1. Heusler Co2FeSi: PBEsol net magnetic moment μ 1.29 μB/atom [experimental value: saturation moment per atom = 1.477 μB (L2_1, 10.2 K)]
2. double perovskite Cs2KTbCl6: HSE06 net magnetic moment μ 0.60 μB/atom
3. manganese(III) sulfide (Mn2S3) (space group R-3c), under 6 GPa pressure: PBEsol net magnetic moment μ 0.00 μB/atom
4. C15 PuNi2 (space group Fd-3m): PBEsol+SOC (remark: doubtful: the run may have ended in a false, metastable or unconverged electronic or spin state) net magnetic moment μ 0.00 μB/atom
5. Fe3C (space group P6322), -2.25% biaxial strain in the (0001) plane, other dimensions held: MS0 net magnetic moment μ 1.54 μB/atom [experimental value: unstrained Fe3C (cementite, Pnma): saturation moment per atom = 1.2 μB (291 K, average per Fe atom at 18 C)]
6. L10 PtMn: HSE03 net magnetic moment μ 0.00 μB/atom
7. Ti2CrCN2 (space group Fmm2), at 8 GPa: PBEsol net magnetic moment μ 0.00 μB/atom
8. CrMn2I6 (space group C2/m), +1% (001) biaxial strain: vdW-DF net magnetic moment μ 1.56 μB/atom
9. Gd2CuPtAl8Ge4 (space group C2/m): PBEsol net magnetic moment μ 0.88 μB/atom
10. Fe5Cd (space group Cmmm), on the lattice of Fe5Zn: HSE06 net magnetic moment μ 2.34 μB/atom
11. Fe3Pt2 (space group I4/mmm), lattice parameters set to Fe3Co2 values: PBEsol (remark: doubtful) net magnetic moment μ 1.27 μB/atom
12. Co2Ru4Ni6Cu3 (space group C2/m): N12 net magnetic moment μ 0.12 μB/atom
13. IrRh2Co2Cu3 (space group Fmmm): SOGGA net magnetic moment μ 0.61 μB/atom
14. C14 NbCo2 (space group P63/mmc): PBEsol net magnetic moment μ 0.23 μB/atom
15. ordered Sc2MnFeSi1.5Ge0.5 (space group Pm), -1.5% (010) biaxial strain: HSE12 net magnetic moment μ 1.11 μB/atom
16. Rb2MoOCl5 (space group I4mm): OFR2 net magnetic moment μ 0.11 μB/atom
17. CsMoBr6 (space group R-3m): PBEsol net magnetic moment μ 0.12 μB/atom
18. Ce2AgAuSi2 (space group P3m1), -3% axial strain in the [1-100] direction: mBEEF (remark: doubtful: the cells may be in different spin or electronic states, so their differences needn't come from the stated change) net magnetic moment μ 0.36 μB/atom
19. NiCu (space group C2): WC net magnetic moment μ 0.10 μB/atom
20. Cs2CrClBr5 (space group I4mm), +1.2% (001) biaxial strain: r2SCAN net magnetic moment μ 0.24 μB/atom
21. Nb3Co2PtSi3 (space group P3m1): LAK net magnetic moment μ 0.11 μB/atom
22. NaFeH3 (space group P63/mmc), ↑↓↑↓ spin order: r2SCAN+SOC net magnetic moment μ 0.00 μB/atom
23. Ru2Mn (space group P-3m1), on the lattice of Fe2Mn: LDA net magnetic moment μ 0.33 μB/atom
24. CeCoSb2 (space group P4/nmm): MS1 net magnetic moment μ 0.37 μB/atom
25. CrPd8 (space group I4/mmm), spins ferromagnetic: HSE06 net magnetic moment μ 0.20 μB/atom
26. Re3FeCo4 (space group I4/mmm): r2SCAN (remark: doubtful) net magnetic moment μ 0.00 μB/atom
27. PtCuF4 (space group Immm), +3% axial strain in the [100] direction: r2SCAN+D3(BJ) net magnetic moment μ 0.11 μB/atom
28. uranium diantimonide (USb2) (space group P4/nmm): OFR2 (remark: not the ground state) net magnetic moment μ 0.65 μB/atom
29. Nb2WVO8 (space group Cmmm): AM05 (remark: not the ground state) net magnetic moment μ 0.18 μB/atom
30. cubic perovskite BaFeO3, +2.4% axial strain in the [111] direction: LDA net magnetic moment μ 0.70 μB/atom [experimental value: unstrained BaFeO3 (cubic perovskite, Pm-3m): saturation moment per atom = 0.7 μB (powder, in a saturating field, magnetisation)]
31. Zr4Co3NiSi4 (space group I-42m): r2SCAN net magnetic moment μ 0.25 μB/atom
32. MoCrPt6 (space group P4/mmm): r2SCAN net magnetic moment μ 0.58 μB/atom